Computed values

Ra₂SrBr₆ [P6̄2m] was studied in DFT (r2SCAN) (remark: without LO-TO splitting), where its highest-frequency Γ mode without LO–TO splitting equals 141 cm-1.
Within hybrid DFT (HSE06), BaO₃ [Aea2] (remark: without LO-TO splitting) is found to have a highest-frequency Γ mode without LO–TO splitting of 966 cm-1.
Within DFT (PBEsol), Fr₂AsOCl₄F [I4mm] (remark: without LO-TO splitting) is found to have a highest-frequency Γ mode without LO–TO splitting of 831 cm-1.
HfZr5Al3N3 [Cm] (on the lattice of HfZr5Ga3N3) was studied in DFT (PBEsol) (remark: without LO-TO splitting), where its highest-frequency Γ mode without LO–TO splitting equals 549 cm-1.
Within DFT (PBEsol), MgZr₂Zn [P4mm] (remark: without LO-TO splitting) is found to have a highest-frequency Γ mode without LO–TO splitting of 236 cm-1.
Within DFT (PBEsol), Ta₃Cu₂ [I4/mmm] (remark: without LO-TO splitting) is found to have a highest-frequency Γ mode without LO–TO splitting of 204 cm-1.
Within MACE-MPA-0 (machine-learned potential), ScIn₂Ga₂N₅ [R3m] (remark: without LO-TO splitting) is found to have a highest-frequency Γ mode without LO–TO splitting of 643 cm-1.
Within r2SCAN+D3(BJ), hexagonal HgO (remark: without LO-TO splitting) is found to have a highest-frequency Γ mode without LO–TO splitting of 592 cm-1.
AgPd2Sn [P4mm] was studied in PET-OMat-S (machine-learned potential) (remark: without LO-TO splitting), where its highest-frequency Γ mode without LO–TO splitting equals 178 cm-1.
HfZrO₄ [P2₁/c] was studied in DFT (r2SCAN) (remark: without LO-TO splitting), where its highest-frequency Γ mode without LO–TO splitting equals 797 cm-1.
Sr₂Ag₂PAs [P6̄m2] (under 4 GPa) was studied in hybrid DFT (HSE06) (remark: without LO-TO splitting), where its highest-frequency Γ mode without LO–TO splitting equals 247 cm-1.
Within DFT (r2SCAN), TaRh2Al [P4/mmm] (remark: without LO-TO splitting) is found to have a highest-frequency Γ mode without LO–TO splitting of 340 cm-1.
Within DFT (r2SCAN), Sr₂CrO₂Cl₂ [I4/mmm] (remark: not the ground state; without LO-TO splitting) is found to have a highest-frequency Γ mode without LO–TO splitting of 536 cm-1.
TiRhCu₂ [I4/mmm] was studied in DFT (r2SCAN) (remark: doubtful: differences from other cells or methods may come from unequal k-meshes, smearings or other settings; without LO-TO splitting), where its highest-frequency Γ mode without LO–TO splitting equals 259 cm-1.
When CdS (F-43m) is measured, the highest zone-centre phonon is 246 cm⁻¹ (film, 4.1 nm, 100 K, in situ resonant Raman). Within MACE-MPA-0 (machine-learned potential), NaCl-type CdS (biaxially strained by -0.5% in the (110) plane) (remark: without LO-TO splitting) is found to have a highest-frequency Γ mode without LO–TO splitting of 134 cm-1.
Ag2HgSiO4 [I-42m] was studied in DFT (r2SCAN) (remark: without LO-TO splitting), where its highest-frequency Γ mode without LO–TO splitting equals 868 cm-1.
Within DFT (r2SCAN), ZrRh₃B [Pm3̄m] (remark: without LO-TO splitting) is found to have a highest-frequency Γ mode without LO–TO splitting of 553 cm-1.
When LaCuO2 (R-3m) is measured, the highest zone-centre phonon is 652 cm⁻¹ (3-layer polytype, powder, Raman). delafossite LaCuO2 [R-3m] was studied in WC (remark: without LO-TO splitting), where its highest-frequency Γ mode without LO–TO splitting equals 643 cm-1.
Cd₃Zn₂STe₄ [Imm2] was studied in DFT (r2SCAN) (remark: without LO-TO splitting), where its highest-frequency Γ mode without LO–TO splitting equals 247 cm-1.
In₂P₂S₂Te₅Se [P1] (uniaxial [010] strain of +0.5%) was studied in DFT (PBEsol) (remark: without LO-TO splitting), where its highest-frequency Γ mode without LO–TO splitting equals 505 cm-1.
KSeO₂F [P2₁/m] (uniaxial [100] strain of +1.6%) was studied in MACE-MPA-0 (machine-learned potential) (remark: without LO-TO splitting), where its highest-frequency Γ mode without LO–TO splitting equals 843 cm-1.
In the lab, CrN (Fm-3m) shows a highest zone-centre phonon of 403 cm⁻¹ (film, 300 K, far-infrared ellipsometry). CrN [P6₃mc] was studied in MACE-MPA-0 (machine-learned potential) (remark: without LO-TO splitting), where its highest-frequency Γ mode without LO–TO splitting equals 530 cm-1.
NiCo₂Cd₃ [P4/mmm] (cell parameters taken from NiCo₂Al₃) was studied in PET-OMat-S (machine-learned potential) (remark: without LO-TO splitting), where its highest-frequency Γ mode without LO–TO splitting equals 332 cm-1.
Within PET-OMat-S (machine-learned potential), In₂Al₂PSb₃ [R3m] (-3% biaxial strain parallel to (0001), zero out-of-plane strain) (remark: without LO-TO splitting) is found to have a highest-frequency Γ mode without LO–TO splitting of 419 cm-1.